Calculated properties

GeSn3S7Se [R3m] | ωB97X | theoretical smallest direct gap: 5.824 eV
Rb3CoH6 [Fm-3m], at 3 GPa | MACE-MPA-0 (machine-learned potential) | volume per atom: 14 Å^3/atom
Co4PdPt3 [P4mm] | HLE17 | net magnetic moment μ: 1.1 Bohr magnetons per atom
ZrNbSi2Bi2 [P4mm], ε = +2.4% along [001], all other strain components zero | DFT-HSE06 | theoretical E_gap: 0.0 eV
Bi2Ca5O2 [P4/mmm], +3.6% equibiaxial strain in (001) | DFT-PBEsol | theoretical smallest direct gap: 0.828 eV
AlZnCo2Rh2Ti2 [P4mm] | MACE-MPA-0 (machine-learned potential) | configurational energy (P-4m2 ordering taken as zero): -28.26 meV atom⁻¹
Bi2Se2Te [Pm] | GFN1-xTB (tight binding) | volume per atom: 27 Å^3/atom [measured: Bi2Se2Te (R-3m): volume = 29.43 Å³/atom (diffraction)]
Ti3Nb4N7 [R-3m], at 3 GPa | DFT-PBEsol | volume per atom: 10 Å^3/atom
PbFBr [Cmcm] | DFT (LDA) | effective mass of electrons: 0.35 m_0
CaO2 [C2/c] | TM (remark: doubtful) | directionally averaged hole effective mass (harmonic mean): 2.458 m_0
Nb2WS4Se2 [P-6m2] | rev-vdW-DF2 | enthalpy of formation: -1.0 eV/atom
SnTi3 [Pm-3m], +1.6% equibiaxial strain in (001) | r²SCAN+SOC | average band velocity magnitude at EF: 1.827 10⁵ m/s | strain energy per atom: 2.550 meV atom⁻¹ | average of the two in-plane principal stresses (tension taken as positive): 1.198 GPa